Formula, Space group, Case, Method, Remark, Result, experiment
CuHfNi4, F-43m, -, MACE-MPA-0 (machine-learned potential), -, formation energy per atom -0.37 eV/atom, -
Cu2S4SiSr, I-42m, +1.2% biaxial strain in the (001) plane, r²SCAN+D3(BJ)-ATM, -, calculated lowest direct bandgap 1.517 eV, "unstrained Cu2S4SiSr (P31): smallest direct gap = 3.4 eV (powder, diffuse reflectance)"
Al3As3InSb, P3m1, -3% biaxial strain in the (10-10) plane, r²SCAN, -, calculated lowest direct bandgap 0.717 eV, -
AlFeO2Sr6, Fm-3m, -0.5% uniaxial strain along [111], PBEsol, -, magnetic moment 0.19 μ_B/atom, -
Ge4Ta3Te4Zr, I4mm, -, r²SCAN+D3(BJ), -, crystal density 8.977 g/cm^3; mean nearest-neighbour distance 2.729 Å; lattice parameter along the a axis 5.140 Å; lattice constant c 20.09 Å; average distance d_avg from Ge to the 8 nearest atoms 2.644 Å, -
LuNiAs, P63/mmc, -, PBEsol+U, -, V/N 16.8 Å^3/atom, -
MoSi5Sn6, P3m1, -, HISS, -, calculated energy gap 0.00 eV, -
Cu3Hf2Sc, P4/mmm, -, r²SCAN, -, formation energy per atom -0.15 eV/atom, -
Au2Ga2SrY, P-3m1, -, LDA, -, formation energy per atom -0.82 eV/atom, -
Br5ClLuRb3, P1, -, r²SCAN+D4, -, average electron effective mass 0.41 m0, -
BiCuO2, P63/mmc, -, SevenNet-l3i5+D3(BJ) (machine-learned potential), -, bulk modulus B 105 GPa, -
STe7Ti4, P3m1, -, r²SCAN+rVV10, without LO-TO splitting, highest optical phonon frequency at Γ 323 cm⁻¹, -